- AgGaSe2O8 (C2/m), -3% equibiaxial strain in (001): r2SCAN+D3(BJ)-ATM lowest zone-centre optic mode frequency (negative when imaginary) 50.97 1/cm, ε∞ (isotropic average) 3.336, static refractive index n(0) averaged over directions 1.827
- TiPdCuGa (F-43m): HSE06 density of states within about 0.2 eV of the Fermi energy 0.298 states/eV per atom, mean Fermi speed 4.347 10⁵ m/s, Hill-averaged shear modulus GH 38.24 GPa, VRH Young's modulus 106.2 GPa, C11 168.4 GPa, C12 152.5 GPa
- Ti2ZnNi3Al2 (P-4m2): WC density of states within about 0.2 eV of the Fermi energy 0.558 states/eV per atom
- LaCu3B (Pm-3m), in the unit cell of LaRh3B: PBEsol density of states within about 0.2 eV of the Fermi energy 0.562 states/eV per atom
- AlN (F-43m), at 8 gigapascals: PBEsol cell volume per atom 10.1 Å3/atom [observed: AlN (P63mc) at ambient pressure: volume = 10.43 Å³/atom (diffraction)]
- Pb6CdSTe6 (R3m), -0.75% equibiaxial strain in (0001): PBEsol lowest zone-centre optic mode frequency (negative when imaginary) 23.99 1/cm
- Mg3ZnS3Te (R3m): PBEsol Hill-averaged shear modulus GH 18.24 GPa, VRH Young's modulus 49.25 GPa, C11 83.84 GPa, C12 40.12 GPa, C13 38.89 GPa
- PdP2 (C2/c), -2.4% uniaxial strain along [001]: GW (G₀W₀@r2SCAN) calculated band gap 0.68 eV [observed: unstrained PdP2 (C2/c): band gap = 0.65 eV]
- SrCaIr2Fe2Sn4 (C222): r2SCAN (remark: not the ground state) formation energy -0.24 eV per atom
- Cu2MnSiSe4 (I-42m), in the unit cell of Cu2CdSiSe4: LC-ωPBE maximum local spin moment 4.573 μ_B
- CaZn2PCl3 (Pm): PET-OMAD-S+D3(BJ) (machine-learned potential) Hill-averaged shear modulus GH 13.70 GPa, VRH Young's modulus 36.47 GPa, Poisson's ratio (Voigt–Reuss–Hill average) 0.331, longitudinal wave speed cL in a polycrystal 4.113 km s⁻¹, transverse sound velocity vt of the polycrystalline aggregate 2.067 km s⁻¹, Debye temperature derived from elastic moduli 243.4 K
- Mg3Y3Zn2Al (P-62m): AM05 (remark: doubtful: it relaxed to a cell whose proportions differ from the given one's by over 8%) cell volume per atom 22.3 Å3/atom
- CuHg2AlS4 (I-42m): OFR2 cell volume per atom 21.7 Å3/atom
- Sr3Ca2ZnN3Cl3 (Cm): vdW-DF-cx cell volume per atom 19.9 Å3/atom
- ordered Ca0.5Sr1.5Zn (P4mm): SevenNet-0 (machine-learned potential) (remark: without LO-TO splitting) highest-frequency Γ mode without LO–TO splitting 142 1/cm
- Rb4Au4Se2TeS (Imm2): PBEsol formation energy -0.66 eV per atom
- GdOF (R-3m): PBEsol unit-cell parameter a 3.835 Å, lattice parameter c 19.17 Å, density 7.844 g/cm^3, avg. NN distance rNN 2.339 Å, mean nearest-neighbour (NN) distance of gadolinium for a coordination number of 8 2.373 Å [observed: a = 3.865, c = 19.258 Å (powder, X-ray diffraction); GdOF (phase not stated): density = 7.67 g/cm³]
- TiSnPtSe6 (P3m1), +1.2% equibiaxial strain in (0001): PBEsol+DMFT max. long-lived d moment (PM state) 0.084 μ_B, maximum short-time (τ = 0) d-shell moment 1.448 μ_B, quasiparticle mass enhancement factor m*/mb 1.075
- NaAgPo (P4/nmm): PET-MAD-S 1.6 (machine-learned potential) C44 8.20 GPa, Poisson's ratio (Voigt–Reuss–Hill average) 0.326
- RaSrMgMoO6 (F-43m): MS0 electron band mass 1.12 mₑ
- LaCuAlSi2 (I-4m2): PBEsol (remark: without LO-TO splitting) highest-frequency Γ mode without LO–TO splitting 378 1/cm
- Mg6AgGa2 (P-62m): r2SCAN (remark: doubtful: the k-mesh, or the interpolation on it, may be too coarse) unit-cell parameter a 7.925 Å, lattice parameter c 3.239 Å
- ordered In0.5Al0.5Sb (P4/mmm): r2SCAN (remark: doubtful: it relaxed to a cell whose proportions differ from the given one's by over 8%) (ρλ)_ab 9.025 10⁻¹⁶ Ω m², ρλ product along [001] 13.97 10⁻¹⁶ Ω m²
- Te2Se (P63mc), +2% uniaxial strain along [1-100]: GW (G₀W₀@r2SCAN) calculated direct band gap 0.768 eV